## beta-PtO2
PBE results
maximum first-shell bond length around platinum: 2.035 Å

## Cs2Sb2Fe2O7 (space group P-3m1)
PBE+U results
volume per atom: 22.1 Å³/atom

## phenacite-type Ge3N4
PW91 results
remark: doubtful
directionally averaged hole effective mass (harmonic mean): 5.545 m_0

## MgCdSiGeO6 (space group R3, rhombohedral)
PBE results
remark: doubtful
directionally averaged hole effective mass (harmonic mean): 2.581 m_0

## CaGd3Pt2Si6 (space group P6/mmm, hexagonal)
PBE+U results
cell length a: 9.438 Å
c-axis lattice parameter: 4.182 Å

## ErZnPb (space group F-43m, cubic), -3% biaxial strain in the (001) plane
SevenNet-l3i5 (machine-learned potential) results
remark: not the ground state
strain-induced change in total energy: 17.17 meV per atom
average in-plane normal stress (+ tensile, − compressive): -3.920 GPa

## full-Heusler FeCo2Si, +1% biaxial strain in the (001) plane
LAK results
maximum spin magnetic moment on a single atom: 3.119 μ_B
observed: unstrained FeCo2Si (L2_1 full Heusler, Fm-3m): ordered moment = 2.6 μB (for Fe, 300 K, XMCD at L2)

## HfSi2O6 (space group C222, orthorhombic)
HSEsol results
calculated band-gap energy: 6.59 eV

## GeSb2Se2Te2, sheet, -0.75% biaxial strain in its plane
TPSS results
remark: doubtful
electron effective mass: 0.32 m_0

## Pd3AuSn2 (space group P-3m1, trigonal), +1% uniaxial strain along [1-100]
PBEsol results
average Poisson strain: -0.413 %

## Ru5Pt (space group P-6m2, hexagonal)
LDA results
DOS near EF (about ±0.2 eV): 0.906 states/eV per atom

## BaSrTi2O6 (space group Amm2, orthorhombic), +3% biaxial strain in the (001) plane
PET-OMAD-S+D3(BJ) (machine-learned potential) results
strain-induced change in total energy: 23.31 meV per atom
average in-plane normal stress (+ tensile, − compressive): 9.810 GPa

## AgCu2Br3 (space group Cmcm, orthorhombic)
AM05 results
remark: doubtful: it relaxed to a cell whose proportions differ from the given one's by over 8%; without LO-TO splitting
highest phonon wavenumber at q = 0 (without LO–TO splitting): 245 cm^-1

## KLaSn2O6 (space group P4/mmm), -1% biaxial strain in the (110) plane
PBE results
remark: doubtful
directionally averaged hole effective mass (harmonic mean): 1.943 m_0

## InAlPAs (space group Pmm2), -1.2% biaxial strain in the (001) plane
PBE results
strain-induced change in total energy: 2.187 meV per atom
average in-plane normal stress (+ tensile, − compressive): -1.190 GPa

## HfNbSi4 (space group Amm2, orthorhombic)
PET-OMat-S (machine-learned potential) results
remark: without LO-TO splitting
highest phonon wavenumber at q = 0 (without LO–TO splitting): 427 cm^-1